rock-salt SrTe [Fm-3m] by r²SCAN-L → E_f -1.96 eV per atom
Ir₂S₃ [Pbcn] by LDA → E_f -0.53 eV per atom; vs experiment: formation enthalpy = -244.5 kJ/mol, or -0.5068 eV/atom (298 K)
cristobalite-type BPO₄ by BLYP → E_f -2.30 eV per atom
Li₃N [P6/mmm] by r²SCANh → E_f -0.44 eV per atom; vs experiment: formation enthalpy = -165 kJ/mol (298 K)
covellite CuS by HSE → E_f -0.26 eV per atom; vs experiment: formation enthalpy = -53.1 kJ/mol (298 K)
antifluorite Rb2S [Fm-3m] by PBE0 → E_f -1.11 eV per atom; vs experiment: formation enthalpy = -83.2 kcal/mol (298 K)
C14 TiCr2 [P63/mmc] by GGA-PBEsol → E_f -0.09 eV per atom
AgBiP2S6 [P-1] by OFR2 → E_f -0.30 eV per atom
Ni2TiIn [Fm-3m] by revPBE → E_f -0.33 eV per atom; vs experiment: formation enthalpy = -114 kJ/mol (by high-temperature direct reaction calorimetry)
L12 FeNi3 [Pm-3m] by GGA-PBE → E_f -0.09 eV per atom
ScAg2 [I4/mmm] by SCAN → E_f -0.36 eV per atom
CsCl-type TiOs by LAK → E_f -0.86 eV per atom